Simulation summary

formula	symmetry	system	observed	theory	result
rhombohedral RhTe6I3	R-3c	-	-	r2SCAN+rVV10	calculated density 6.04 g cm⁻³; energy relative to competing phases -38 meV atom⁻¹; atomization energy per atom 2.76 eV per atom
rhombohedral NaBC	R3m	-	-	DD-RSH-CAM	calculated band gap 0.80 eV
orthorhombic KBF2(OH)2	P212121	-	-	PBE0	E_g^PBE0 8.85 eV
InTiF6	Imma	-	-	r²SCAN	calculated density 2.90 g cm⁻³; energy relative to competing phases 34 meV atom⁻¹; atomization energy per atom 4.74 eV per atom
CsRbTe	P-62m	-	-	r2SCAN+rVV10	formation energy -1.24 eV per atom
HgPdS2	P21/c	-	-	r²SCAN	formation energy -0.34 eV per atom
Be2SiO4	I-4	-	Be2SiO4 (R-3): bulk modulus 201 GPa (high-pressure X-ray diffraction)	r²SCAN	bulk modulus 159 GPa
Na2MnI4	I-42m	-	-	r²SCAN	calculated density 3.14 g cm⁻³; energy relative to competing phases 59 meV atom⁻¹; atomization energy per atom 2.63 eV per atom
orthorhombic Sr3Ti2Ge3O11	Cmmm	-	-	r²SCAN	calculated density 4.92 g cm⁻³; energy relative to competing phases 122 meV atom⁻¹; atomization energy per atom 5.69 eV per atom
BaInO2Cl	P-6m2	-	-	HSE06	calculated smallest direct gap 3.83 eV
rhombohedral La2SBr2	R-3m	-	-	r2SCAN+rVV10	V/N 30.2 Å3/atom
orthorhombic TlHgBr3	Pnma	-	-	r2SCAN+rVV10	formation energy -0.72 eV per atom
tetragonal FeBe3	I4/mmm	-	-	r²SCAN	calculated density 4.18 g cm⁻³; atomization energy per atom 4.08 eV per atom
hexagonal Mo3Rh3Si2P	P-62m	-	-	the learned potential PET-MAD, at its own relaxed structure and not DFT's	volume after relaxation with a machine learning potential 13.83 Å3/atom; formation energy ΔE_f with structures relaxed and evaluated by a machine-learned interatomic potential -0.560 eV per atom; machine-learned force field energy above the hull of competing phases at MLFF-optimised geometries 70 meV atom⁻¹
inverse spinel CoFe2O4	P4122	-	CoFe2O4 (Fd-3m): saturation magnetisation 0.503 T (298 K)	HSE06	site magnetic moment (max.) 3.98 μ_B; μ_0M_s 0.48 T; energy gain of the FM state over the most stable alternative spin configuration -200 meV per magnetic atom
CaSc2O4	Cmcm	gap: HSE06, wavelength: 589, thickness: 500	-	r2SCAN with independent particles and HSE06's gap, at long wavelengths	long-wavelength refractive index (IPA) 1.97; long-wavelength birefringence in the independent-particle approximation 0.039
monoclinic Na2PbO3	C2/m	-	-	r²SCAN	calculated density 6.41 g cm⁻³; atomization energy per atom 3.74 eV per atom
UO2Cl2	Pnma	-	-	HSE06	calculated smallest direct gap 3.45 eV
NaLaReH7	P-421m	-	-	PBEsol	calculated smallest direct gap 1.82 eV
monoclinic Th(PO4)I	P21/c	-	-	r2SCAN+rVV10	V/N 19.4 Å3/atom
tetragonal MnCu	P4/nmm	-	-	r2SCAN+rVV10	V/N 12.8 Å3/atom
Fe5SnS8	R-3m	-	-	r²SCAN	magnetic moment per atom 0.18 Bohr magnetons per atom
Cu2CdSiSe4	I-42m	-	-	HSEsol	magnetic moment per atom 0.00 Bohr magnetons per atom
tetragonal RbLi2AsS4	I-42m	-	-	HSE06	calculated smallest direct gap 3.04 eV